First-principles data

Q: What does PBE+D3(BJ) give for WMoS3Se [P3m1] (+3% biaxial strain in the (0001) plane) (remark: without LO-TO splitting)?
A: The highest Γ-point phonon frequency is 430 1/cm.

Task: estimate the DFT (LDA) result for WC-type MoC (remark: without LO-TO splitting).
Answer: highest Γ-point phonon frequency 624 1/cm

Task: estimate the DFT-PBEsol result for GeTi2SnO6 [P4/mmm] (remark: without LO-TO splitting).
Answer: highest Γ-point phonon frequency 766 1/cm

Q: What does RPBE give for TlAlPAs [P3m1] (on the lattice of InAlPAs) (remark: without LO-TO splitting)?
A: The highest Γ-point phonon frequency is 363 1/cm.

Q: What does SevenNet-0 (machine-learned potential) give for RuMnPtNi [Pmmm] (remark: without LO-TO splitting)?
A: The highest Γ-point phonon frequency is 217 1/cm.

Q: What does PW91 give for ScLi2 [I4/mmm] (remark: without LO-TO splitting)?
A: The highest Γ-point phonon frequency is 385 1/cm.

As measured, unstrained Ag2O (Pn-3m) has a highest zone-centre phonon of 540 cm⁻¹ (powder, 300 K, far-infrared absorption).
Task: estimate the MACE-MPA-0+D3(BJ) (machine-learned potential) result for cuprite-type Ag2O (+3.6% shear strain between [001] and [110]) (remark: without LO-TO splitting).
Answer: highest Γ-point phonon frequency 525 1/cm

Task: estimate the PET-MAD-S 1.6 (machine-learned potential) result for GaVS4 [Cmmm] (remark: without LO-TO splitting).
Answer: highest Γ-point phonon frequency 405 1/cm

Q: What does MACE-MPA-0 (machine-learned potential) give for Be3ZnS2Se2 [P3m1] (remark: without LO-TO splitting)?
A: The highest Γ-point phonon frequency is 575 1/cm.

Q: What does PET-OMat-S (machine-learned potential) give for LaBi2FeO6 [R3] (remark: without LO-TO splitting)?
A: The highest Γ-point phonon frequency is 554 1/cm.

Task: estimate the PET-OMat-S+D3(BJ) (machine-learned potential) result for AlGa5N6 [P-6m2] (remark: without LO-TO splitting).
Answer: highest Γ-point phonon frequency 782 1/cm

Experimentally, GaSb (zinc blende, F-43m) has a highest zone-centre phonon of 225.6 cm⁻¹ (Raman scattering).
Task: estimate the SevenNet-0 (machine-learned potential) result for wurtzite GaSb (remark: without LO-TO splitting).
Answer: highest Γ-point phonon frequency 183 1/cm

Q: What does PET-MAD-S 1.6 (machine-learned potential) give for B12PbGe [P4/mmm] (remark: without LO-TO splitting)?
A: The highest Γ-point phonon frequency is 1299 1/cm.

When CsCl (Pm-3m) is measured, the highest zone-centre phonon is 101 cm⁻¹ (film, far-infrared transmission).
Q: What does PET-OMat-S (machine-learned potential) give for alpha-CsCl [Pm-3m] (+1% biaxial strain in the (001) plane) (remark: without LO-TO splitting)?
A: The highest Γ-point phonon frequency is 70 1/cm.

Q: What does PET-OMat-S (machine-learned potential) give for ordered W3Ga0.5Al0.5 [Pm-3] (remark: without LO-TO splitting)?
A: The highest Γ-point phonon frequency is 340 1/cm.

Q: What does PBE+D3(BJ) give for TlGaSeTe [P-6m2] (remark: without LO-TO splitting)?
A: The highest Γ-point phonon frequency is 273 1/cm.

When unstrained GaAs (F-43m) is measured, the highest zone-centre phonon is 267.5 cm⁻¹ (zone-centre TO phonon).
Task: estimate the SCAN result for GaAs (+3% biaxial strain in the (001) plane) (remark: without LO-TO splitting).
Answer: highest Γ-point phonon frequency 268 1/cm

Q: What does DFT (LDA) give for a 2D form of InSe (+3% biaxial strain in its plane) (remark: without LO-TO splitting)?
A: The highest Γ-point phonon frequency is 223 1/cm.

Task: estimate the DFT-PBE result for antiperovskite Fe3GaN (remark: without LO-TO splitting).
Answer: highest Γ-point phonon frequency 565 1/cm

Experiment gives In0.4Ga0.6As (alloy, F-43m) a highest zone-centre phonon of 260 cm⁻¹ (far-infrared reflectivity).
Task: estimate the MACE-MPA-0 (machine-learned potential) result for ordered In0.4Ga0.6As [I-4m2] (remark: without LO-TO splitting).
Answer: highest Γ-point phonon frequency 243 1/cm

Q: What does DFT-PBE give for YAgOS [I-4m2] (at 2 GPa) (remark: without LO-TO splitting)?
A: The highest Γ-point phonon frequency is 393 1/cm.

Task: estimate the PET-MAD-S 1.6 (machine-learned potential) result for a 2D form of As2Se3 (remark: doubtful: it relaxed to a cell whose proportions differ from the given one's by over 8%; without LO-TO splitting).
Answer: highest Γ-point phonon frequency 285 1/cm

Task: estimate the DFT-PBEsol result for ThSi [P63/mmc] (+3% uniaxial strain along [0001], other dimensions held) (remark: without LO-TO splitting).
Answer: highest Γ-point phonon frequency 264 1/cm

Task: estimate the DFT-r2SCAN result for Cu3Au-type Pt3Sn (at 5 GPa) (remark: without LO-TO splitting).
Answer: highest Γ-point phonon frequency 182 1/cm